| Formula | Space group | Case | Theory | Result | measured |
|---|---|---|---|---|---|
| rhombohedral InGaO<sub>3</sub> | R32, No. 155 | (10-10) biaxial strain, ε = -1.5% | PBE | lattice constant c 13.91 Å; density 6.743 g/cm³; mean distance to the nearest neighbour 2.035 Å; shortest distance from O to its first shell of neighbours 1.976 Å; longest distance from O to its first shell of neighbours 2.112 Å; strain normal to the (10-10) plane 1.363 % | - |
| chalcopyrite copper gallium diselenide | - | +1.5% equibiaxial strain in (001), other strain components zero | LDA | mean distance to the nearest neighbour 2.398 Å; shortest distance from Se to its first shell of neighbours 2.383 Å; longest distance from Se to its first shell of neighbours 2.442 Å | - |
| O3-NaRhO2 | R-3m | +1.5% biaxial strain in the (0001) plane | PET-OMat-S (machine-learned potential) | volume 11.3 Å³ per atom | unstrained NaRhO2 (R-3m): volume = 10.75 Å³/atom (diffraction) |
| trigonal In<sub>3</sub>Ga<sub>2</sub>Al<sub>3</sub>N<sub>8</sub> | P3m1, No. 156 | ε_[11-20] = +2.4%, uniaxial | HSE06@PBE | theoretical band gap 1.47 eV | - |
| CrTe<sub>2</sub> (chromium ditelluride) | - | free-standing 2D crystal, -0.8% uniaxial strain along the shortest lattice vector | PBEsol | magnetic moment 0.79 μB per atom | - |
| GaLuO3 | R3 | - | MACE-MPA-0 (machine-learned potential) | bulk modulus 135 GPa | - |
| hexagonal CoTe (cobalt(II) telluride) | P6<sub>3</sub>/mmc, No. 194 | (0001) biaxial strain, ε = -1.5% | MACE-MPA-0 (machine-learned potential) | volume 17.3 Å³ per atom | - |
| orthorhombic Ru<sub>2</sub>Co<sub>2</sub>PdNi<sub>3</sub> | Pmm2, No. 25 | - | PET-OMat-S (machine-learned potential) | bulk modulus 190 GPa | - |
| Ti<sub>2</sub>AlN MAX phase | - | (0001) biaxial strain, ε = -1.6% | r²SCAN | density of states within about 0.2 eV of the Fermi level 0.447 states/eV per atom | - |
| K2CaC2O6 | R-3m | -1% biaxial strain in the (10-10) plane | PBEsol | strain normal to the (10-10) plane 0.617 % | - |
| Zr2CN | P4/mmm | +3% biaxial strain in the (100) plane | PET-MAD-S 1.6 (machine-learned potential) | energy relative to the unstrained cell 31.43 meV/atom; mean in-plane stress, positive in tension 12.91 GPa | - |
| 3R-MoSSe | R3m, No. 160 | ε_[11-20] = -1%, uniaxial | HSE06@PBE | theoretical band gap 1.11 eV | MoSSe (P3m1): band gap = 1.96 eV (film, 1 layer, 13 K, scanning tunnelling spectroscopy) |
| LaTaN2O | Fmmm | -2% uniaxial strain along [010] | r²SCAN | energy relative to the unstrained cell 5.642 meV/atom; uniaxial stress, positive in tension -6.754 GPa | - |
| tetragonal BaAg<sub>3</sub>Ga<sub>4</sub> | P4/mmm, No. 123 | constrained to the BaCu<sub>3</sub>Ga<sub>4</sub> lattice | PBE | mean distance to the nearest neighbour 2.673 Å; mean distance from the Ag site to its first shell of neighbours 2.588 Å | - |
| orthorhombic BaCaTi<sub>2</sub>O<sub>6</sub> | Amm2, No. 38 | - | HSE06 | theoretical smallest direct gap 4.072 eV | - |
| tetragonal La<sub>2</sub>BAlO<sub>6</sub> | P4/mmm, No. 123 | - | PET-OMat-S (machine-learned potential) | bulk modulus 197 GPa | - |